NaBiAsBr (space group No. 160), Va_As (q = 0), 28-atom cell by r2SCAN+D3(BJ) -> net spin magnetisation per cell 0.999 Bohr magnetons, highest spin moment of any atom 0.141 Bohr magnetons
BaAl4 (space group I4/mmm), neutral Ba vacancy, under +1.5% of biaxial strain in the (001) plane, 25-atom cell by LDA -> average nearest-neighbor outward relaxation at the defect site -0.023 Å, max. displacement of host atoms 0.036 Å
TaNbAl6 (space group C2/m), Zn substituting for Al (next to 8 Al, 2 Nb and 2 Ta), 1 in 18 by GGA-PBE (remark: doubtful: it includes the strain energy of another functional's geometry) -> energy of substitution 0.3 eV
Ni₃Al₄ (space group No. 12), (001)-oriented surface, 4.5 Å film by vdW-DF-cx -> DOS within ~0.2 eV of E_F 0.583 states/eV per atom
Mg₅In (space group No. 189), (101̄0)-oriented surface, 9.6 Å film by revPBE (remark: doubtful: it includes the strain energy of another functional's geometry) -> surface energy per unit area 0.8 J/m2
hafnium mononitride (HfN) (space group No. 194) by rVV10 (remark: doubtful) -> mean carrier speed at the Fermi energy 4.916 10⁵ m/s
hexagonal CsMgCl3 (space group P63/mmc), (11-20) surface, 11.2 Å film by GGA-PBE -> surface energy per unit area 0.1 J/m2
Ga₃AlN₄ (space group No. 6), Va_N (q = 0) (site 1 of 4), 32-atom cell, from the pure elements by MACE-MPA-0 (machine-learned potential) -> ΔE_f 4.5 eV
Ga2Cu, (110) film, about 10 Å thick, with Pt for the outermost Ga by GGA-PBEsol -> mean nearest-neighbour (NN) spacing 2.450 Å, thickness t measured between outermost atomic centres 8.586 Å, distance from a substituent to the closest unsubstituted atom of the slab 2.479 Å
w-BN (space group P63mc), (10-10) surface, 8.8 Å film by GGA-PBEsol -> surface energy per unit area 2.3 J/m2
Pt3S3TeSe2, sheet by PET-OMAD-S (machine-learned potential) (remark: doubtful: the cell and its end members may not have kept one structure) -> mixing energy relative to isostructural PtSSe and PtSTe sheets 0.885 meV atom⁻¹
rock-salt lutetium monosulfide, (001)-oriented surface, 15.9 Å film by GGA-PBEsol -> WF 2.6 eV
K₄PtNiH₄ (space group No. 123) by WC (remark: doubtful: the gap is so narrow that the bands may be crossed or inverted) -> computed electronic band gap 0.1 eV
HgSbSe₂S, sheet by PBEsol+D3 -> direction-averaged hole mass m_h (harmonic mean) 0.257 mₑ
InGaN₂ (space group No. 160), (112̄0)-oriented surface, 8.4 Å film by GGA-PBEsol -> ionization potential 5.3 eV
BaAgO2 (space group Cmcm), (001) surface, 6.6 Å film by GGA-PBE -> mean nearest-neighbour (NN) spacing 2.190 Å, slab thickness d between the centres of the outermost atoms 4.573 Å, minimum atomic pair distance r_min 1.980 Å
NbSiC2 (space group R3m), (11-20) surface, 9.6 Å film by PET-OMAD-S (machine-learned potential) -> surface energy per unit area 1.9 J/m2
Y3TlZnP4 (space group P-43m) by PET-OMat-S (machine-learned potential) -> volume per atom 30 A^3/atom
hcp metallic lead by GGA-PBEsol -> volume per atom 30 A^3/atom [lab value: volume = 29.31 Å³/atom (diffraction)]
La₂ScAlO₆ (space group No. 148) by GGA-PBEsol -> formation energy -3.5 eV atom⁻¹
Hf₆ZrSnO₁₆ (space group No. 38) by r²SCAN -> CBM effective mass 1.09 mₑ
bcc lithium metal, Hf_Li, 1 in 54 by MACE-MPA-0 (machine-learned potential) -> energy of substitution 2.1 eV
TaP2 (space group C2/m), (100) surface, 11.6 Å film by GGA-PBE (remark: doubtful: it includes the strain energy of another functional's geometry) -> surface energy per unit area 2.4 J/m2
rutile-type rhodium dioxide, (100)-oriented surface, 8.9 Å film by GGA-PBEsol -> WF 6.3 eV